Simulation summary

| Formula | Symmetry | Functional | Result | observed |
|---|---|---|---|---|
| AlV4S8 | F-43m | HSEsol | a 9.707 Å | a = 9.688 Å (single crystal, single-crystal X-ray diffraction) |
| alpha-Mg3Bi2 | P-3m1 | r²SCAN0 | a 4.644 Å; cell parameter along the c axis 7.357 Å | a = 4.666, c = 7.401 Å (D5_2 (La2O3 type)) |
| Ni2 Sn1 Zr1 | Fm-3m | HSE06+D3 | a 6.159 Å | a = 6.27 Å (MnCu2Al type (Heusler), X-ray powder diffraction) |
| gadolinium nitride | Fm-3m | revPBE+D3 | a 4.926 Å | a = 4.99 Å (NaCl type) |
| CrSb2 | Pnnm | BEEF-vdW | a 6.113 Å; lattice constant b 7.001 Å; cell parameter along the c axis 3.353 Å | a = 6.034, b = 6.866, c = 3.266 Å (polycrystal, X-ray diffraction, on the paper's own axes) |
| beta-lead dioxide | P4_2/mnm | optB86b-vdW | a 5.026 Å; cell parameter along the c axis 3.445 Å | a = 4.946, c = 3.379 Å (rutile) |
| L12 NbRh3 | - | r²SCANh | a 3.853 Å | a = 3.857 Å (diffraction) |
| AuGa2 | Fm-3m | rVV10 | a 6.307 Å | a = 6.07 Å (fluorite type (C1)) |
| garnet-type Co3Al2Si3O12 | - | PBE+U | a 11.585 Å | a = 11.459 Å (diffraction) |
| Cr2(SO4)3 | R-3 | DFT-HSE06 | a 8.192 Å; cell parameter along the c axis 22.052 Å | a = 8.124, c = 21.944 Å (diffraction) |
| Bi2 Ca1 | Cmcm | DFT-PBE | a 4.811 Å; lattice constant b 17.138 Å; cell parameter along the c axis 4.585 Å | a = 4.696, b = 17.081, c = 4.611 Å (orthorhombic ZrSi2 type, 300 K, powder XRD, on the paper's own axes) |
| CaCu5-type lanthanum pentanickel | P6/mmm | B3LYP | a 4.996 Å; cell parameter along the c axis 4.155 Å | a = 5.013, c = 3.976 Å (CaCu5 type) |
| B11 Ba4 F1 O20 | Cmc2_1 | HSE06+D3 | a 18.736 Å; lattice constant b 10.629 Å; cell parameter along the c axis 8.570 Å | a = 18.811, b = 10.715, c = 8.603 Å (296 K, diffraction, on the paper's own axes) |
| Al1 Ge1 Na1 | P4/nmm | LAK | a 4.155 Å; cell parameter along the c axis 7.353 Å | a = 4.163, c = 7.415 Å (anti-PbFCl type, single crystal, single-crystal XRD) |
| lanthanum sulfide | Pnma | optB86b-vdW | a 7.551 Å; lattice constant b 4.140 Å; cell parameter along the c axis 15.764 Å | a = 7.66, b = 4.22, c = 15.95 Å (diffraction, on the paper's own axes) |
| barium hexaboride | Pm-3m | DFT-r2SCAN | a 4.276 Å | a = 4.28 Å (CaB6 type, X-ray diffraction) |
| α-tin | Fd-3m | DFT-r2SCAN | a 6.568 Å | a = 6.49 Å (293 K, semiconducting tin) |
| AlB2-type yttrium diboride | - | revTPSS | a 3.283 Å; cell parameter along the c axis 3.838 Å | a = 3.298, c = 3.843 Å (hexagonal) |
| Na1 P2 S6 Yb1 | P-1 | optB88-vdW | a 6.895 Å; lattice constant b 7.109 Å; cell parameter along the c axis 9.136 Å; interaxial angle alpha 87.58 degrees; β 87.22 degrees; interaxial angle gamma 88.82 degrees | - |
| samarium phosphate | P2_1/c | r²SCAN+rVV10 | a 6.331 Å; lattice constant b 6.872 Å; cell parameter along the c axis 8.027 Å; β 126.26 degrees | b = 6.89 Å (powder X-ray diffraction, on the paper's own axes) |
| Al1 Ni2 Ti1 | Fm-3m | DFT (LDA) | a 5.768 Å | a = 5.85 Å (L2_1 (Heusler)) |
| CaMg2 | P63/mmc | HSEsol | a 6.169 Å; cell parameter along the c axis 10.212 Å | a = 6.23, c = 10.12 Å (hexagonal, phase in as-cast multiphase Mg-Ca-Mn-Zr-Y alloy, XRD) |
| α-nickel(II) sulfide | P6_3/mmc | HSEsol | a 3.444 Å; cell parameter along the c axis 5.429 Å | a = 9.62 Å (β, hexagonal) |
| RbTiO(PO4) | Pna21 | r²SCAN+rVV10 | a 12.924 Å; lattice constant b 6.498 Å; cell parameter along the c axis 10.512 Å | a = 12.963, b = 6.503, c = 10.562 Å (293 K, diffraction, on the paper's own axes) |
| thorium oxysulfide | P4/nmm | DFT-PBEsol | a 3.939 Å; cell parameter along the c axis 6.706 Å | a = 3.95, c = 6.74 Å |
| ferroelectric LiTaO3 | R3c | LAK | a 5.161 Å; cell parameter along the c axis 13.891 Å | a = 5.153, c = 13.755 Å (rhombohedral) |
| Cs2Hg6S7 | P42nm | r²SCAN-L | a 14.200 Å; cell parameter along the c axis 4.224 Å | a = 14.063, c = 4.189 Å (215 K, diffraction) |
| Pb2V2O5(SeO3)2 | P-1 | r²SCAN+rVV10 | a 6.799 Å; lattice constant b 7.141 Å; cell parameter along the c axis 9.776 Å; interaxial angle alpha 96.47 degrees; β 93.35 degrees; interaxial angle gamma 95.53 degrees | - |
| yttrium hexaboride | Pm-3m | PBE0 | a 4.080 Å | a = 4.08 Å (CaB6 type) |
| Cs3Sb2Br9 | P-3m1 | vdW-DF3-opt2 | a 7.806 Å; cell parameter along the c axis 9.661 Å | a = 7.902, c = 9.712 Å (layered vacancy-ordered perovskite, 300 K, powder XRD) |
| ZnIn2Te4 | I-4 | DFT (LDA) | a 6.030 Å; cell parameter along the c axis 12.155 Å | a = 6.122, c = 12.24 Å (defect chalcopyrite, 298 K) |
| β-GeS2 | P21/c | rev-vdW-DF2 | a 6.748 Å; lattice constant b 16.219 Å; cell parameter along the c axis 11.337 Å; β 90.93 degrees | a = 6.695, b = 16.037, c = 11.423 Å (monoclinic layered, single crystal, 300 K, single-crystal X-ray diffraction, on the paper's own axes) |